DFT results

Q: What does LDA give for a neutral nitrogen interstitial defect in AlB2-type zirconium diboride (supercell of 24 atoms)?
A: The DOS near EF (about ±0.4 eV) is 0.174 states/eV per atom.

Task: estimate the PW91 result for Sr2MgReO6 [Fm-3m, cubic].
Answer: highest spin magnetic moment among all atomic sites 0.574 Bohr magnetons

Task: estimate the GGA-PBEsol result for the (100) surface of ScGaN2 [Pmn21] (8.3 Å film).
Answer: EA 2.2 eV

Task: estimate the PBE+D3(BJ) result for a neutral missing molybdenum atom in MoVSTe3 [P3m1, trigonal] (supercell of 24 atoms).
Answer: mean outward displacement of first-shell atoms from the defect site -0.095 Å and largest host-atom relaxation distance 0.107 Å

Task: estimate the GGA-PBEsol result for indium at the titanium position in Ba2SnTiO6 [Fm-3m, cubic] (1/4 substitution).
Answer: cell length a 8.188 Å, mean dopant-site bond length (CN = 6) 2.107 Å and relative change in mean atomic volume 2.679 %

Q: What does r²SCAN give for the (001) surface of ZrTi2N3 [Immm] (18.4 Å film)?
A: The WF is 3.2 eV.

Task: estimate the GGA-PBE result for Sn substituting for Si in SrAg2Si2 [I4/mmm] (1 in 10).
Answer: cell length a 4.452 Å, c-axis length 10.63 Å, mean dopant–nearest-neighbour distance 2.602 Å and relative change in mean atomic volume 2.733 %

Q: What does GGA-PBE give for the (010) surface plane of Zn6SSe5 [Cm, monoclinic] (film 18.1 angstroms in thickness)?
A: The mean NN distance is 2.415 Å, the distance between the top and bottom atomic planes of the slab is 16.46 Å and the smallest interatomic separation is 2.320 Å.

Task: estimate the GGA-PBE result for the (001) surface of rock-salt NbC [Fm-3m] (4.5 Å film).
Answer: DOS near EF (about ±0.2 eV) 0.366 states/eV per atom

Task: estimate the GGA-PBE result for a neutral Li-on-Hg antisite (14-fold site) in Li4MgHg2Ge [R3m] (32-atom cell).
Answer: DOS near EF (about ±0.4 eV) 0.261 states/eV per atom

Q: What does r2SCAN+rVV10 give for a 2D sheet of HfTeS (remark: doubtful: it includes the strain energy of another functional's geometry)?
A: The mixing energy relative to isostructural HfS2 and HfTe2 sheets is 19.35 meV/atom.

Q: What does r²SCAN give for a neutral missing germanium atom (site 1 of 4) in Ge2Si3 [R3m, rhombohedral] (supercell of 40 atoms)?
A: The calculated HOMO-LUMO gap is 0.000 eV.

Task: estimate the PET-MAD-S 1.6 (machine-learned potential) result for a neutral missing hafnium atom in HfNbSnS6 [P3m1, trigonal] (36-atom host supercell, chemical potentials taken from the elemental phases) (remark: doubtful: it includes the strain energy of another functional's geometry).
Answer: defect formation energy 9.5 eV

Q: What does r²SCAN give for the (11-20) surface plane of Ni2Al5 [R-3m, rhombohedral] (film 4.3 angstroms in thickness) (remark: doubtful: it includes the strain energy of another functional's geometry)?
A: The γ_surf is 1.5 J m⁻².

Q: What does PBE+D3(BJ) give for a 2D sheet of VSnS4 [C2/m, monoclinic] (thickness 1 layer)?
A: The ΔHf is -0.5 eV/atom.

Q: What does GGA-PBE give for a thin film exposing the (001) face of copper (Cu) (~11 Å thick)?
A: The cell length a is 2.576 Å, the mean NN distance is 2.538 Å and the thickness t measured between outermost atomic centres is 8.917 Å.

Task: estimate the SevenNet-0+D3(BJ) (machine-learned potential) result for the (010) surface of ZrGeO4 [Cmmm] (13.5 Å film).
Answer: γ_surf 1.2 J m⁻²

Task: estimate the MACE-MPA-0 (machine-learned potential) result for a neutral missing zirconium atom in HZO (HfZrO4) [P-4m2, tetragonal] (24-atom host supercell, chemical potentials taken from the elemental phases).
Answer: defect formation energy 15.6 eV

Q: What does MS2 give for Ti5NiBPb2 [Amm2] (remark: doubtful: it includes the strain energy of another functional's geometry)?
A: The ΔHf is -0.2 eV/atom.

Task: estimate the PET-OMat-S (machine-learned potential) result for RuNiSi2 [P21].
Answer: modulus of rigidity (Hill average) 92.66 GPa, E_Hill 242.5 GPa, Hill-averaged Poisson ratio 0.309, longitudinal acoustic velocity (polycrystalline average) 6.766 km s⁻¹, polycrystalline transverse sound velocity 3.559 km s⁻¹ and Debye temperature from elastic constants 513.9 K

Task: estimate the GGA-PBEsol result for HfTiMo2Si4 [C2/m].
Answer: cell volume per atom 15 A^3/atom

Task: estimate the SevenNet-l3i5 (machine-learned potential) result for a neutral rhodium-on-sodium antisite defect in O3-NaRhO2 (28-atom supercell at -3% equibiaxial strain parallel to (0001), pure elements as reservoirs).
Answer: defect formation energy 4.4 eV

Task: estimate the r2SCAN+rVV10 result for YScAl2O6 [R3, rhombohedral].
Answer: modulus of rigidity (Hill average) 95.36 GPa, E_Hill 246.1 GPa, C11 363.5 GPa, C12 159.9 GPa, C13 118.4 GPa and C33 270.8 GPa

Q: What does GGA-PBEsol give for RuRh3Ni2 [C2/m, monoclinic]?
A: The cell volume per atom is 13 A^3/atom.

Task: estimate the rigid-ion Morse (force field) result for Mg2SiGeO6 [R3, rhombohedral].
Answer: polycrystalline transverse sound velocity 4.476 km s⁻¹ and Debye temperature from elastic constants 705.2 K

Task: estimate the PBE+D3(BJ) result for the (100) surface of LaCuSbO [P4/nmm] (8.2 Å film) (remark: doubtful: it includes the strain energy of another functional's geometry).
Answer: γ_surf 0.9 J m⁻²

Task: estimate the GGA-PBEsol result for a neutral silicon-on-carbon antisite defect (site 1 of 3) in 6H-silicon carbide [P6_3mc, hexagonal] (supercell size: 48 atoms, chemical potential limit: C-rich).
Answer: defect formation energy 5.1 eV

Q: What does rev-vdW-DF2 give for the (0001) surface of ScCd3 [P63/mmc] (7.2 Å film) (remark: doubtful)?
A: The DOS near EF (about ±0.2 eV) is 0.543 states/eV per atom.

Q: What does HSE06@PBE give for the (11-20) surface plane of CdZnTe2 [P3m1, trigonal] (film 9.0 angstroms in thickness)?
A: The EA is 3.4 eV.

Task: estimate the HSE06@PBE result for a 2D sheet of boron nitride (BN) [P-6m2, hexagonal] (2 monolayers).
Answer: calculated minimum direct energy gap 5.932 eV
In experiments on BN (hexagonal (h-BN), P63/mmc), the smallest direct gap is 6.4 eV (film, 300 K, photocurrent spectroscopy).

Task: estimate the LDA result for a 2D sheet of BiSbTe3 [R-3m, rhombohedral] (thickness 1 layer).
Answer: ionization potential (IP) 5.3 eV

Task: estimate the GGA-PBEsol result for the (10-11) surface plane of GeSb2Se2Te2 [R-3m, rhombohedral] (film 10.6 angstroms in thickness) (remark: doubtful: the gap is so narrow that the bands may be crossed or inverted).
Answer: calculated bandgap energy 0.0 eV